Ge3SSeTe [Cm] by PBEsol → volume per atom 22 Å³/atom
NaLiY2O4 [P21], neutral Na-on-Y antisite (site 2 of 2), 32-atom cell, from the pure elements by PBEsol → energy of formation 9.0 eV
Ca3PbF8 [Cmmm], S substituting for F (next to 3 Ca, 6 F and 1 Pb), 1 in 16 by PBE → length of lattice vector a 8.314 Å, b 11.60 Å, lattice constant c 3.979 Å, average distance from the dopant site to its 10 nearest neighbors 2.910 Å, relative change in mean atomic volume 6.619 %
orthorhombic MnP [Pnma] by PBE → D(E) averaged from about 0.2 eV below to about 0.2 eV above E_F 0.518 states/eV per atom, spin polarization around the Fermi energy -49.48 %, highest spin moment of any atom 1.473 μ_B; vs experimental value: ordered moment 1.3 μB (for Mn)
(111)-oriented rhodium metal surface [Fm-3m], 10.9 Å film by PW91 → γ_surf 2.0 J/m²
gamma-GaSe [R3m], sheet, 3 layers by PBE+D3(BJ) → m_h* (harmonic average over directions) 1.738 m_0
In2Ga3PAs4 [R3m] by PBEsol → volume per atom 24 Å³/atom
Al8As3PSb4 [I-4m2] by PBEsol → ΔH_f -0.2 eV atom⁻¹